Sr6TaO8 in Fm-3m | SevenNet-l3i5 (machine-learned potential) | softest optical mode frequency at q = 0 (negative if unstable): 59.10 cm⁻¹
In2Au4SbBi in Fmmm | GGA-PBEsol (remark: doubtful: the k-mesh, or the interpolation on it, may be too coarse) | a: 7.650 Å | b: 8.451 Å
copper(II) oxide (CuO) in P4/nmm, no. 129 | TPSS | near-Fermi-level density of states (DOS, window half-width ≈ 0.2 eV): 0.471 states/eV per atom | average Fermi velocity: 5.007 10⁵ m/s
B11 TiAg in P4/nmm, -0.8% uniaxial strain along [110] | GGA-PBEsol | volume: 16.6 Å3/atom [experiment: unstrained TiAg (P4/mmm): volume = 17.17 Å³/atom (diffraction)]
CoGe<sub>2</sub>NiSi<sub>2</sub> in R3m, no. 160 | WC | near-Fermi-level density of states (DOS, window half-width ≈ 0.2 eV): 0.229 states/eV per atom
In<sub>3</sub>Pu in Pm-3m, no. 221 | r²SCAN (remark: doubtful: the result may have an error that comes from the set-up or the analysis) | maximum local spin moment: 5.433 Bohr magnetons
CrNV in P-31m, no. 162 | r2SCAN+rVV10 | near-Fermi-level density of states (DOS, window half-width ≈ 0.4 eV): 0.870 states/eV per atom
BaBi<sub>2</sub>HfO<sub>6</sub> in R3, no. 146, under +1.5% shear between [0001] and [1-100] | r²SCAN | E<sub>strained</sub> − E<sub>unstrained</sub>: 0.230 meV per atom | shearing stress: 0.297 GPa
Au<sub>4</sub>MnZn<sub>3</sub> in I4/mmm, no. 139 | GGA-PBEsol | a: 4.470 Å | lattice parameter c: 12.32 Å | calculated density: 14.02 g/cm^3 | ⟨d<sub>NN</sub>⟩: 2.702 Å
Ag2PtI3Br in Amm2, on the lattice of K2PtI3Br | PBE0 | calculated smallest valence-to-conduction band gap at the same k-point: 2.245 eV
AlLiS<sub>4</sub>Si in I-4, no. 82 | GGA-PBEsol | conduction-band effective mass: 0.56 m_e
Nb6Si2BC in C2/m | r²SCAN | calculated energy band gap: 0.00 eV
Ba2LaTaO6 in R-3, +1.5% uniaxial strain along [1-100], other dimensions held | evGW0@r2SCAN (remark: doubtful: the cells may differ in a second way, such as a distortion that only some of them made, so their differences needn't come from the stated change) | calculated energy band gap: 5.37 eV
Cd<sub>8</sub>S<sub>3</sub>Se<sub>4</sub>Te in P4/mmm, no. 123 | PET-OMat-S (machine-learned potential) (remark: without LO-TO splitting) | maximum zone-center phonon frequency (no LO-TO splitting): 221 cm⁻¹
Bi<sub>2</sub>GdNi in P4/nmm, no. 129 | GGA-PBEsol | a: 4.488 Å | lattice parameter c: 9.312 Å | calculated density: 11.22 g/cm^3 | ⟨d<sub>NN</sub>⟩: 2.883 Å
Ag<sub>4</sub>S<sub>6</sub>SiSn in Cm, no. 8, under +3% shear between [100] and [010] | GGA-PBEsol | near-Fermi-level density of states (DOS, window half-width ≈ 0.4 eV): 0.126 states/eV per atom | E<sub>strained</sub> − E<sub>unstrained</sub>: 1.116 meV per atom | shearing stress: 0.541 GPa